crystal & symmetry & system & theory & remark & result & measured \\
\hline
Ni$_3$PtRu$_2$Co & Imm2, no. 44 & - & HISS & doubtful: it includes the strain energy of another functional's geometry & mixing energy relative to CoPt$_3$Ni$_3$ and CoRu$_3$Ni$_3$ in the Imm2 structure 40.44 meV/atom & - \\
VIrCoGa & F-43m & Pd substituting for Co, 1 in 8 & PET-OMat-S (machine-learned potential) & - & substitutional energy 0.20 eV & - \\
V$_2$Se$_5$ & Pmmn, no. 59 & - & HSE06+D3 & - & cell length a 4.463 Å; b 14.50 Å; calculated density 4.010 g cm⁻³; average distance from each atom to its closest neighbor 2.241 Å; mean bond length at the V site for 5-fold coordination 2.378 Å & - \\
AlGaMgSe$_3$Te & P1, no. 1 & neutral gallium on the tellurium site, 35-atom cell & optB88-vdW & - & net spin magnetisation per cell 0.999 Bohr magnetons; largest single-site spin moment (m$_{max}$) 0.197 Bohr magnetons & - \\
ordered In$_{0.25}$Ga$_{0.75}$S & R3m, no. 160 & zinc incorporated on the gallium sublattice (site 1 of 3), 1 in 12 & PET-OMat-S+D3(BJ) (machine-learned potential) & - & substitutional energy 0.63 eV & - \\
GaMnTiC & P$\bar{6}$m2, no. 187 & silicon incorporated on the carbon sublattice, 1 in 8 & GGA-PBEsol & - & density of states N(E) averaged over approximately E$_F$ ± 0.4 eV 0.631 states/eV per atom; spin polarisation near the Fermi level -5.26 %; net spin magnetisation per cell 4.715 Bohr magnetons; largest single-site spin moment (m$_{max}$) 1.306 Bohr magnetons & - \\
TiAg$_2$MgS$_4$ & I$\bar{4}$, no. 82 & bromine incorporated on the sulfur sublattice, 1 in 16 & HSE06 & - & cell length a 5.788 Å; length of lattice vector c 11.16 Å; doped-site bond distance d$_{avg}$, averaged over the 4 nearest neighbours 2.835 Å; atomic volume change ΔΩ/Ω$_0$ 1.930 % & - \\
VMnP$_2$O$_8$F$_2$ & P$\bar{1}$, no. 2 & neutral manganese on the phosphorus site, 28-atom cell, from the pure elements & r²SCAN & doubtful & formation energy 3.47 eV & - \\
YLaPS & R3m, no. 160 & neutral sulfur vacancy defect, 52-atom cell & r2SCAN+SOC & - & density of states N(E) averaged over approximately E$_F$ ± 0.4 eV 0.346 states/eV per atom & - \\
HfTiNi2Si8 & P1 & - & GGA-PBEsol & - & density of states N(E) averaged over approximately E$_F$ ± 0.4 eV 0.390 states/eV per atom & - \\
Pd$_2$LaMg$_{10}$ & Fmmm, no. 69 & barium incorporated on the lanthanum sublattice, 1 in 4 & r²SCAN & - & cell length a 5.741 Å; b 13.72 Å; length of lattice vector c 14.63 Å; doped-site bond distance d$_{avg}$, averaged over the 20 nearest neighbours 3.723 Å; atomic volume change ΔΩ/Ω$_0$ 1.160 % & - \\
Pb$_7$S$_3$Se$_3$Te & Cm, no. 8 & tin incorporated on the lead sublattice (site 2 of 7), 1 in 21 & HSE06 & - & computed largest energy gap near the Fermi level 0.747 eV; computed energy of the lowest unoccupied state relative to the highest occupied state 0.747 eV & - \\
potassium tetrachloroferrate(III) (KFeCl$_4$) & P2$_1$/c, no. 14 & - & GGA-PBEsol & - & ΔE$_f$ -1.25 eV per atom & - \\
zinc-blende cadmium telluride & - & - & BLYP & - & m$_e$* 0.04 mₑ & electron mass = 0.11 m_e (zincblende, 300 K) \\
Mn3Co8Si5 & Pm-3m & neutral Co vacancy, 32-atom cell, from the pure elements & PET-OMat-S (machine-learned potential) & - & formation energy 1.10 eV & - \\
PtLaSi$_2$ & C2/c, no. 15 & germanium incorporated on the silicon sublattice (3-fold site), 1 in 16 & r²SCAN & - & cell length a 4.362 Å; b 16.97 Å; length of lattice vector c 4.274 Å; doped-site bond distance d$_{avg}$, averaged over the 3 nearest neighbours 2.526 Å; atomic volume change ΔΩ/Ω$_0$ 0.419 % & - \\
NiLaGe$_2$ & Pnma, no. 62 & - & HSE06 & - & computed energy band gap 0.00 eV & - \\
Sc$_3$GeTe$_2$(010) surface & Fddd, no. 70 & 8.5 Å film & LDA & doubtful: it includes the strain energy of another functional's geometry & surface energy per unit area 0.74 J/m² & - \\
stishovite (silica) & P4$_2$/mnm, no. 136 & neutral oxygen vacancy defect, 24-atom cell, O-rich & r²SCAN & doubtful & formation energy 6.97 eV & - \\
HgCd$_5$Se$_6$ & Cm, no. 8 & zinc incorporated on the cadmium sublattice (site 4 of 5), 1 in 15 & HSE06 & - & computed largest energy gap near the Fermi level 1.229 eV; computed energy of the lowest unoccupied state relative to the highest occupied state 1.229 eV & - \\
D019 SnTi$_3$(10$\bar{1}$0) surface & P6$_3$/mmc, no. 194 & 10.1 Å film & r²SCAN & - & density of states N(E) averaged over approximately E$_F$ ± 0.2 eV 1.354 states/eV per atom & - \\
PtTiSe$_3$Te & P3m1, no. 156 & neutral selenium vacancy defect (site 1 of 3), 24-atom cell & optB86b-vdW & doubtful: the average over energy may be far from the value at the Fermi level itself, and can even change the other way & density of states N(E) averaged over approximately E$_F$ ± 0.4 eV 0.560 states/eV per atom & - \\
GaHfF$_5$ & C2/c, no. 15 & tantalum incorporated on the hafnium sublattice, 1 in 4 & GGA-PBEsol & doubtful: differences from other cells or methods may come from unequal k-meshes, smearings or other settings & largest single-site spin moment (m$_{max}$) 0.417 Bohr magnetons & - \\
CrCsSe$_2$ & R$\bar{3}$m, no. 166 & antimony incorporated on the selenium sublattice, 1 in 14 & DSH & - & computed largest energy gap near the Fermi level 0.624 eV; computed energy of the lowest unoccupied state relative to the highest occupied state 0.541 eV; net spin magnetisation per cell 22 Bohr magnetons; largest single-site spin moment (m$_{max}$) 3.433 Bohr magnetons & - \\
Pb$_2$Ga$_3$Zn$_6$Sr$_3$Ge & Fmm2, no. 42 & - & r²SCAN & - & density of states N(E) averaged over approximately E$_F$ ± 0.4 eV 0.254 states/eV per atom; mixing energy relative to SrZn$_2$GaGe and SrZn$_2$GaPb in the I4mm structure 4.371 meV/atom & - \\
Ta$_2$CN(110) surface & Cmc2$_1$, no. 36 & 4.1 Å film & HSE03 & doubtful: it includes the strain energy of another functional's geometry & surface energy per unit area 2.82 J/m² & - \\
nickel aluminate (NiAl$_2$O$_4$) & I4$_1$/amd, no. 141 & tin incorporated on the nickel sublattice, 1 in 4 & HSE06 & - & net spin magnetisation per cell 4.005 Bohr magnetons; largest single-site spin moment (m$_{max}$) 1.691 Bohr magnetons & - \\
Ta$_4$HfSi$_3$(101) surface & I4/mcm, no. 140 & 11.3 Å film & TM & doubtful: it includes the strain energy of another functional's geometry & surface energy per unit area 2.42 J/m² & - \\
Sn2Se3 & R-3m & sheet, 3 layers & r²SCAN & - & density of states N(E) averaged over approximately E$_F$ ± 0.2 eV 0.352 states/eV per atom & - \\
GaInS$_3$ & P6$_1$, no. 169 & hafnium incorporated on the indium sublattice, 1 in 6 & optB88-vdW & doubtful: the moment doesn't fit the electron count, so bands are partly filled on this k-mesh & computed largest energy gap near the Fermi level 1.786 eV; computed energy of the lowest unoccupied state relative to the highest occupied state 0.000 eV & undoped GaInS3 (P61): band gap = 2.73 eV (imaging spectroscopic ellipsometry) \\
Au$_3$Pd$_4$(010) surface & Immm, no. 71 & 9.9 Å film & r2SCAN+D3(BJ)-ATM & doubtful: it includes the strain energy of another functional's geometry & surface energy per unit area 1.78 J/m² & - \\
CuAg$_3$ & - & (0001) slab, about 9 Å thick, with Au for the outermost Ag & TM & - & density of states N(E) averaged over approximately E$_F$ ± 0.2 eV 0.227 states/eV per atom & - \\